When Se substituting for B in AlB2-type TiB2 (P6/mmm) (1 in 16) is calculated with DFT (PBEsol), the density of states N(E) averaged over approximately E_F ± 0.4 eV is 0.278 states/eV per atom.

We ran DFT (PBEsol) on Ge_Al (12-fold site) in Al3C (R-3m, #166) (1 in every 21 substituted) and found that its density of states N(E) averaged over approximately E_F ± 0.4 eV is 0.229 states/eV per atom.

We ran SCAN+rVV10 on Nb_Ta (site 2 of 2) in 6R-tantalum disulfide (1 in every 8 substituted) and found that its density of states N(E) averaged over approximately E_F ± 0.4 eV is 0.503 states/eV per atom.

When Ag_Au (next to 8 Au and 4 Nb) in Au3Nb (P4/mmm, #123) (1 in every 24 substituted) is calculated with DFT (PBEsol), the density of states N(E) averaged over approximately E_F ± 0.4 eV is 0.540 states/eV per atom.

When In3Se8TiZr3 (R-3m, #166) is calculated with r2SCAN meta-GGA, the density of states N(E) averaged over approximately E_F ± 0.4 eV is 0.585 states/eV per atom.

When Rb_Ba in BaCd2 (Imma, #74) (1 in every 8 substituted) is calculated with r2SCAN+SOC, the density of states N(E) averaged over approximately E_F ± 0.4 eV is 0.714 states/eV per atom.

When InMgNiPd (F-43m, #216) is calculated with v2-sregTM, the density of states N(E) averaged over approximately E_F ± 0.4 eV is 0.506 states/eV per atom.

We ran v2-sregTM on AlAuNb (P-6m2, #187) and found that its density of states N(E) averaged over approximately E_F ± 0.4 eV is 0.620 states/eV per atom.

We ran r2SCAN meta-GGA on CoPd (P3m1) and found that its density of states N(E) averaged over approximately E_F ± 0.4 eV is 0.816 states/eV per atom, its spin polarization near the Fermi level is -64.61 % and its largest single-site spin moment (m_max) is 2.194 μB. As measured, CoPd (alloy, Fm-3m) has an ordered moment of 2 μB (for Co, neutron diffuse scattering).

When N_i^{×} in Ge3SbTe4Y8 (R-3m, #166) (32 atoms per supercell) is calculated with DFT (PBEsol), the density of states N(E) averaged over approximately E_F ± 0.4 eV is 0.207 states/eV per atom.

When Au5MnZn2 (Pbam, #55) is calculated with r2SCAN+rVV10, the density of states N(E) averaged over approximately E_F ± 0.4 eV is 0.328 states/eV per atom, the spin polarization near the Fermi level is -14.11 % and the largest single-site spin moment (m_max) is 4.242 μB.

When Se_Te (site 3 of 3) in monoclinic tantalum ditelluride (C2/m, #12) (1 in every 18 substituted) is calculated with r2SCAN-L, the density of states N(E) averaged over approximately E_F ± 0.4 eV is 0.403 states/eV per atom.

When Mn_Ti^{×} in L21 AlMn2Ti (32 atoms per supercell) is calculated with DFT-LDA (remark: doubtful: the run may have ended in a false, metastable or unconverged electronic or spin state), the density of states N(E) averaged over approximately E_F ± 0.4 eV is 0.970 states/eV per atom, the spin polarization near the Fermi level is -51.91 %, the net spin magnetic moment per cell is 22.86 μB and the largest single-site spin moment (m_max) is 1.599 μB.

When Zn_Cu^{×} in CuGaSe4Zn2 (R3m, #160) (32 atoms per supercell) is calculated with r2SCAN meta-GGA, the density of states N(E) averaged over approximately E_F ± 0.4 eV is 0.201 states/eV per atom.

We ran HSEsol on vanadium replacing iridium in Cu3Au-type Ir3Nb (1 in every 24 substituted) and found that its density of states N(E) averaged over approximately E_F ± 0.4 eV is 0.263 states/eV per atom.

When a neutral Al interstitial in LaIr2Al3 (P6/mmm) (36-atom cell) is calculated with DFT (PBEsol), the density of states N(E) averaged over approximately E_F ± 0.4 eV is 0.535 states/eV per atom.

When Ge substituting for Ti in Ti3Pt (Pm-3n) (1 in 24) is calculated with HSE06 hybrid DFT, the density of states N(E) averaged over approximately E_F ± 0.4 eV is 0.757 states/eV per atom.

When C4Ta3Ti5 (R3m, #160) is calculated with TM (remark: doubtful: the average over energy may be far from the value at the Fermi level itself, and can even change the other way), the density of states N(E) averaged over approximately E_F ± 0.4 eV is 0.645 states/eV per atom.

When Na (Im-3m) is calculated with SOGGA (remark: doubtful), the density of states N(E) averaged over approximately E_F ± 0.4 eV is 0.537 states/eV per atom.

When GaIn3Sb4 (C2, #5) is calculated with r2SCAN meta-GGA, the density of states N(E) averaged over approximately E_F ± 0.4 eV is 0.398 states/eV per atom.

When Ru_Mo^{×} in MoNb2Ru (P4/mmm, #123) (32 atoms per supercell) is calculated with DFT (PBEsol), the density of states N(E) averaged over approximately E_F ± 0.4 eV is 0.632 states/eV per atom.

We ran optB88-vdW on La substituting for Ca (site 2 of 3) in Sr3Ca5 (Cmmm) (1 in 20) and found that its density of states N(E) averaged over approximately E_F ± 0.4 eV is 1.369 states/eV per atom.

When V substituting for Mo (site 2 of 2) in K2Mo3As3 (P-6m2) (1 in 12) is calculated with r2SCAN meta-GGA, the density of states N(E) averaged over approximately E_F ± 0.4 eV is 0.464 states/eV per atom.

When BCVW (Pm, #6) is calculated with SCAN, the density of states N(E) averaged over approximately E_F ± 0.4 eV is 0.460 states/eV per atom.